formula	symmetry	case	theory	remark	result	experiment
HfZr	P-6m2	+3% biaxial strain in the (0001) plane, other dimensions held	PET-MAD-S 1.6 (machine-learned potential)	without LO-TO splitting	top zone-centre optical mode 125 cm^-1	-
monoclinic ordered Hf$_{0.125}$Zr$_{0.875}$N	C2/m	-	r²SCAN	-	DOS within ~0.4 eV of E$_{F}$ 0.314 states/eV per atom	-
monoclinic ordered Si$_{0.5}$Ge$_{0.125}$Sn$_{0.375}$	Cm	ε$_{biax}$ = -4.5% in the (001) plane	GGA-PBE	-	DOS within ~0.2 eV of E$_{F}$ 0.188 states/eV per atom	-
hexagonal LaYH$_{6}$O$_{6}$	P$\bar{6}$	ε$_{biax}$ = +2.4% in the (0001) plane	GGA-PBE	-	hole effective mass (harmonic mean over directions) 1.065 m_0	-
monoclinic VPtTe$_{4}$	P2/m	2 GPa	GGA-PBEsol	-	unit-cell parameter a 5.561 Å; length of lattice vector b 3.791 Å; c 6.797 Å; mass per unit volume 8.768 g/cm^3; mean nearest-neighbor separation 2.668 Å; shortest bond length from Pt to its first coordination sphere 2.655 Å	-
AlPO$_{4}$ tridymite	P6$_{3}$mc	-	GGA-PBE	-	volume per atom 18 Å3/atom	AlPO4 (P3121): volume 12.86 Å³/atom (diffraction)
cubic CsBi$_{2}$	Fd$\bar{3}$m	-	PET-OMAD-S (machine-learned potential)	-	volume per atom 37 Å3/atom	-
cubic ordered Mg$_{0.75}$Zn$_{0.25}$S	Pm$\bar{3}$m	-	PBEsol+D3(BJ)	-	volume per atom 16 Å3/atom	-
monoclinic Sc$_{2}$AlN$_{3}$	C2/c	-	GGA-PBEsol	-	calculated energy band gap 0.4 eV	-
γ-Ge$_{3}$N$_{4}$	Fd$\bar{3}$m	-	WC	doubtful: it includes the strain energy of another functional's geometry	total energy with respect to the P63/m structure 55.21 meV per atom	-
Ti2GeSi3	C2	-3% biaxial strain in the (001) plane	GGA-PBEsol	doubtful	strain energy per atom 30.58 meV per atom	-
tetragonal RuNiSi$_{2}$	P4/mmm	1.5 GPa	r²SCAN	-	volume per atom 12 Å3/atom	-
TaVMoO8	Cm	at 7.5 GPa	r²SCAN	-	hole effective mass (harmonic mean over directions) 2.071 m_0	-
LiNbO2	P63/mmc	-2% biaxial strain in the (11-20) plane	HSE06@PBE	-	calculated energy band gap 2.2 eV	-
orthorhombic ordered Ge$_{0.5}$Si$_{0.5}$O$_{2}$	Cmmm	ε$_{biax}$ = +1.5% in the (001) plane	PET-OMat-S+D3(BJ) (machine-learned potential)	-	volume per atom 9 Å3/atom	-
tetragonal GeBiSbS$_{4}$	I$\bar{4}$m2	-	DFT-LDA	-	mass per unit volume 5.514 g/cm^3; mean nearest-neighbor separation 2.663 Å; unit-cell parameter a 5.449 Å; c 10.78 Å; mean distance between the S site and its first-shell neighbors 2.716 Å	-
tetragonal CuCl	P4/nmm	-	PET-MAD-S 1.6+D3(BJ) (machine-learned potential)	-	volume per atom 19 Å3/atom	CuCl (P63mc): volume 21.25 Å³/atom (diffraction)
Li2PbGa	P4/mmm	-	PBE+D3	doubtful: the k-mesh, or the interpolation on it, may be too coarse	DOS within ~0.2 eV of E$_{F}$ 0.291 states/eV per atom; average Fermi velocity 9.610 10⁵ m/s	-
rocksalt TiN	Fm$\bar{3}$m	-1% uniaxial strain parallel to [001]	GGA-PBE	-	volume per atom 10 Å3/atom	unstrained TiN (Fm-3m): volume 9.49 Å³/atom (diffraction)
cubic ordered Hf$_{0.5}$Zr$_{0.5}$Mo$_{2}$	F$\bar{4}$3m	-3% uniaxial strain parallel to [001]	CHGNet 0.3.0 (machine-learned potential)	-	volume per atom 18 Å3/atom	-
rhombohedral ordered PbS$_{0.5}$Se$_{0.5}$	R$\bar{3}$m	ε$_{biax}$ = +0.5% in the (0001) plane	HSE06@PBE	-	calculated minimum direct energy gap 0.604 eV	unstrained PbS0.5Se0.5 (alloy, Fm-3m): band gap 0.33 eV (300 K)
hexagonal InGaO$_{3}$	-	uniaxial strain ∥ [0001]: +1.5%, transverse dimensions constant	HSE06@PBE	-	calculated energy band gap 3.0 eV	unstrained InGaO3 (β-Ga2O3 type, C2/m): band gap 3.3 eV (approximate)
monoclinic Zn$_{3}$S$_{2}$Se	Cm	-	GGA-PBEsol	-	volume per atom 20 Å3/atom	-
orthorhombic BAl$_{3}$PSbAs$_{2}$	Amm2	-	HSE06@PBE	-	calculated minimum direct energy gap 1.583 eV	-
tetragonal TiNiAl$_{2}$	I4/mmm	+4.5% uniaxial strain parallel to [001]	GGA-PBEsol	-	DOS within ~0.2 eV of E$_{F}$ 1.072 states/eV per atom; average Fermi velocity 2.031 10⁵ m/s; largest atomic spin magnetic moment 0.000 μB	-
cubic GeTiO$_{3}$	Pm$\bar{3}$m	-	DFT-LDA	-	enthalpy of formation -2.4 eV/atom	-
VSeTe	-	sheet, uniaxial strain of +3% parallel to the shortest primitive vector, no Poisson relaxation	r²SCAN+rVV10	-	EA 5.2 eV	-
tetragonal ordered AlSb$_{0.5}$As$_{0.5}$	P$\bar{4}$m2	-	GGA-PBE	-	elastic constant C$_{13}$ 41.38 GPa; elastic constant C$_{33}$ 88.08 GPa; elastic constant C$_{44}$ 42.08 GPa; ν (Hill average) 0.255; empirical-model Hv 5.044 GPa; aggregate compressional wave velocity V$_{P}$ 5.112 km s⁻¹	-
orthorhombic ordered AlP$_{0.25}$As$_{0.75}$	Pmm2	ε$_{biax}$ = -1.6% in the (001) plane	r²SCANh	-	calculated minimum direct energy gap 2.275 eV	-
tetragonal NbBi	I4$_{1}$md	-	PW91	-	volume per atom 23 Å3/atom	-
hexagonal Na$_{2}$NiSn$_{3}$	P6$_{3}$/mmc	-	GGA-PBE	-	volume per atom 25 Å3/atom	-
NbN	P63mc	-	optB88-vdW	-	DOS within ~0.2 eV of E$_{F}$ 0.307 states/eV per atom; average Fermi velocity 3.043 10⁵ m/s	-